DFT results

We ran HSE03 on ZnCuMgO3 (P3m1) and found that its magnetic moment is 0.17 μ_B/atom.

When GaRhGd (Pnma) is calculated with PBE+U, the magnetic moment is 2.40 μ_B/atom.

We ran PBE on Au4Mn5Si6 (Immm) and found that its magnetic moment is 0.10 μ_B/atom.

We ran PBE on MnLaSi2 (Cmcm) (biaxial ε∥ = -2%, (010) plane) and found that its magnetic moment is 0.49 μ_B/atom. As measured, unstrained MnLaSi2 (Cmcm) has a saturation moment per atom of 0.45 μB (powder, 4.2 K, magnetisation extrapolated to infinite field).

We ran r2SCAN on O3-type RuNaO2 (-3% [0001] uniaxial strain) and found that its magnetic moment is 0.25 μ_B/atom.

When NiFe2Si (F-43m) (P = 20 GPa) is calculated with PBEsol, the magnetic moment is 1.03 μ_B/atom. Experimentally, NiFe2Si (inverse Heusler, Hg2CuTi type, F-43m) at ambient pressure has a saturation moment per atom of 1.025 μB (SQUID magnetometry).

When Mn2SeTe (P-6m2) is calculated with rev-vdW-DF2, the magnetic moment is 0.00 μ_B/atom.

We ran vdW-DF-cx on CdCl2-type CoCl2 (uniaxial ε_[11-20] = +1.6%, ε⊥ = 0) and found that its magnetic moment is 1.00 μ_B/atom.